Calculated properties

PBEsol gives Os4FeGa5 in P4/mmm (+1.6% biaxial strain in the (110) plane) a volume of 14 Å³/atom. PBEsol predicts that hafnon (HfSiO4) (-0.5% biaxial strain parallel to (001)) has a volume of 11 Å³/atom. Measurements on unstrained HfSiO4 (I41/amd) find a volume of 10.73 Å³/atom (diffraction).